{"compound": "monoclinic TaAs2", "space_group": "C2/m, no. 12", "system": "Zr at the Ta position, 16.7% Zr", "method": "WC", "calculated E_LUMO − E_HOMO [eV]": 0.000}
{"compound": "wolframite NbInO4", "system": "Se at the In position, 1 in 4", "method": "r²SCAN+rVV10", "net spin magnetic moment per cell [Bohr magnetons]": 1}
{"compound": "rhombohedral V7Ti", "space_group": "R-3m, no. 166", "system": "Ta at the Ti position, 1 in 4", "method": "r2SCAN", "remark": "doubtful: it includes the strain energy of another functional's geometry", "energy of substitution [eV]": -0.13}
{"compound": "CaPtP", "space_group": "Pmc21", "system": "(110) surface, 11.5 Å film", "method": "PBEsol", "surface energy γ [J m⁻²]": 1.39}
{"compound": "monoclinic MgSr2PoO6", "space_group": "C2/m, no. 12", "method": "r2SCAN", "cell parameter a [Å]": 9.919, "b-axis length [Å]": 5.718, "c [Å]": 5.772}
{"compound": "cubic NiNaRb2F6", "space_group": "Fm-3m, no. 225", "system": "Pt at the Ni position, 1 in 4", "method": "PBEsol", "remark": "doubtful: two programs disagree under PBEsol", "N(E) within ~0.4 eV of E_F [states/eV per atom]": 0.452, "spin polarization near the Fermi level [%]": -38.67, "net spin magnetic moment per cell [Bohr magnetons]": 7.987, "maximum atom-resolved spin moment [Bohr magnetons]": 1.977}
{"compound": "orthorhombic Mo4W4VNb3Ta4", "space_group": "Amm2, no. 38", "method": "r2SCAN", "mass density [g/cm^3]": 13.67, "average nearest-neighbour interatomic distance [Å]": 2.760, "cell parameter a [Å]": 6.415, "b-axis length [Å]": 6.414, "c [Å]": 12.83, "mean Nb–neighbor distance (8 nearest neighbors) [Å]": 2.778}
{"compound": "monoclinic Al4InPAs4", "space_group": "Cm, no. 8", "system": "Se at the P position, 1 in 5", "method": "r2SCAN", "cell parameter a [Å]": 13.41, "b-axis length [Å]": 4.052, "c [Å]": 9.933, "mean dopant–neighbour distance over the 4 closest atoms [Å]": 2.602, "volume change per atom [%]": 0.425}
{"compound": "tetragonal Ir3RuCa2Si4", "space_group": "P-4m2, no. 115", "system": "Pd at the Ru position, 1 in 4", "method": "LDA", "remark": "doubtful: it includes the strain energy of another functional's geometry", "energy of substitution [eV]": -0.40}
{"compound": "tetragonal MoW4Ta3", "space_group": "P4/mmm, no. 123", "method": "r2SCAN", "calculated energy gap [eV]": 0.00}
{"compound": "tetragonal Zn2CdSSe2", "space_group": "I-4m2, no. 119", "method": "BLYP", "m_h* (harmonic average over directions) [m_0]": 0.242}
{"compound": "cubic Ge3P4", "space_group": "P-43m, no. 215", "system": "Si at the Ge position, 1 in 24", "method": "BLYP+D3(BJ)-ATM", "energy of substitution [eV]": -0.36}
{"compound": "monoclinic Hg8S6TeSe", "space_group": "Cm, no. 8", "method": "r²SCAN+SOC", "remark": "doubtful: it includes the strain energy of another functional's geometry", "E_f [eV atom⁻¹]": -0.24}
{"compound": "cubic Ru3V", "space_group": "Pm-3m, no. 221", "method": "PET-OMat-S (machine-learned potential)", "remark": "without LO-TO splitting", "highest Γ-point phonon frequency [cm^-1]": 177}
{"compound": "monoclinic SnThK2Se4", "space_group": "P2/m, no. 10", "system": "neutral H interstitial defect, 32-atom cell", "method": "r²SCANh", "calculated largest gap near E_F [eV]": 1.672, "maximum atom-resolved spin moment [Bohr magnetons]": 0.076}
{"compound": "tetragonal AgK4Cl5", "space_group": "I4, no. 79", "method": "PBEsol", "single-crystal elastic constant C13 [GPa]": 7.61, "single-crystal elastic constant C33 [GPa]": 36.53, "single-crystal elastic constant C44 [GPa]": 5.68, "Hill-averaged Poisson ratio": 0.319, "longitudinal acoustic velocity (polycrystalline average) [km s⁻¹]": 3.450, "transverse acoustic velocity v_T in polycrystalline form [km s⁻¹]": 1.779}
{"compound": "spinel ZnGa2O4", "space_group": "Fd-3m", "system": "Rh substituting for Zn, 1 in 4", "method": "PBEsol", "energy of substitution [eV]": 4.65}
{"compound": "MnCoP6", "space_group": "C2/m", "system": "neutral Mn vacancy, 32-atom cell", "method": "r2SCAN", "average outward displacement of the defect's nearest neighbors [Å]": -0.024, "largest displacement of a host atom [Å]": 0.096}
{"compound": "monoclinic Rh2Tl2Cs4BrCl11", "space_group": "Pm, no. 6", "system": "middle pair", "method": "TM", "pair interaction energy E_int (negative values indicate attraction) [eV]": 0.000}
{"compound": "hexagonal Al3Zn4", "space_group": "P6_3/m, no. 176", "method": "HLE17", "calculated energy gap [eV]": 0.00}
{"compound": "monoclinic Cd7MnAs16", "space_group": "C2, no. 5", "system": "far pair", "method": "PBEsol", "net spin magnetic moment per cell [Bohr magnetons]": 9.989, "maximum atom-resolved spin moment [Bohr magnetons]": 4.212, "pair interaction energy E_int (negative values indicate attraction) [eV]": 0.027}
{"compound": "cubic Fe4TiMg", "space_group": "F-43m, no. 216", "system": "Mn at the Mg position, 1 in 4", "method": "PBEsol", "remark": "doubtful", "N(E) within ~0.4 eV of E_F [states/eV per atom]": 0.839, "spin polarization near the Fermi level [%]": 6.72, "net spin magnetic moment per cell [Bohr magnetons]": 25.46, "maximum atom-resolved spin moment [Bohr magnetons]": 3.261}
{"compound": "zinc-blende AlP", "space_group": "F-43m, no. 216", "system": "W at the Al position, 1 in 27", "method": "r2SCAN", "remark": "doubtful: the moment doesn't fit the electron count, so bands are partly filled on this k-mesh", "net spin magnetic moment per cell [Bohr magnetons]": 2.75, "maximum atom-resolved spin moment [Bohr magnetons]": 1.405}
{"compound": "Zr2Ti3N5", "space_group": "Immm", "system": "neutral B interstitial, 50-atom cell", "method": "optPBE-vdW", "N(E) within ~0.4 eV of E_F [states/eV per atom]": 0.405}
{"compound": "trigonal CoTiGe", "space_group": "P31m, no. 157", "system": "Ga at the Ge position (next to 6 Co and 3 Ti), 1 in 9", "method": "PBEsol", "cell parameter a [Å]": 6.072, "c [Å]": 3.742, "mean dopant–neighbour distance over the 9 closest atoms [Å]": 2.474, "volume change per atom [%]": 0.180}
{"compound": "tetragonal HgBeS2", "space_group": "I-42d, no. 122", "method": "HSE06", "cell parameter a [Å]": 5.463, "c [Å]": 10.27, "mass density [g/cm^3]": 5.936, "average nearest-neighbour interatomic distance [Å]": 2.230, "shortest interatomic contact [Å]": 2.122}
{"compound": "ScNbO4", "space_group": "C2/m", "method": "HSE06", "calculated energy gap [eV]": 4.90, "measured": "ScNbO4 (P2/c): optical gap = 4.8 eV (from a fit with excitons, not a Tauc plot, at room temperature, by diffuse reflectance, on a powder)"}
{"compound": "hexagonal FeNbB4", "space_group": "P6/mmm, no. 191", "system": "Cr at the Fe position, 1 in 4", "method": "HSE06", "remark": "doubtful: it includes the strain energy of another functional's geometry", "energy of substitution [eV]": -2.46}
{"compound": "V5MnSi2", "space_group": "P-4m2", "system": "neutral V vacancy (site 2 of 2), 32-atom cell", "method": "PBEsol", "remark": "doubtful: the average over energy may be far from the value at the Fermi level itself, and can even change the other way", "N(E) within ~0.4 eV of E_F [states/eV per atom]": 0.826}
{"compound": "tetragonal AuCs5Br4", "space_group": "I4/mmm, no. 139", "method": "SCAN+rVV10", "electron effective mass m* [m_0]": 0.53}
{"compound": "tetragonal AlCoTi", "space_group": "I4mm, no. 107", "system": "neutral Co vacancy, 27-atom cell", "method": "BLYP", "N(E) within ~0.4 eV of E_F [states/eV per atom]": 0.959}
{"compound": "hexagonal YKO2", "space_group": "P6_3/mmc, no. 194", "system": "neutral O interstitial, 32-atom cell", "method": "HSE06", "calculated largest gap near E_F [eV]": 5.467, "calculated E_LUMO − E_HOMO [eV]": 5.467}